First-principles data

In experiments on Na2S (Fm-3m) at ambient pressure, a = 6.537 Å and the density is 1.85 g/cm³ (288 to 298 K). Within DFT (PBEsol), antifluorite Na2S (Fm-3m) (at p = 3 GPa) is found to have a lattice parameter a of 6.328 Å, a density ρ of 2.045 g/cm^3, a mean distance to the closest neighbouring atom of 2.740 Å, a minimum distance from S to its nearest neighbors of 2.740 Å, a longest S bond length in the first coordination shell of 2.740 Å and a volumetric change of -8.115 %.
Within DFT (PBEsol), AgCu2Al (P-3m1) is found to have a lattice parameter a of 2.755 Å, a cell length c of 8.346 Å, a density ρ of 7.927 g/cm^3 and a mean distance to the closest neighbouring atom of 2.583 Å.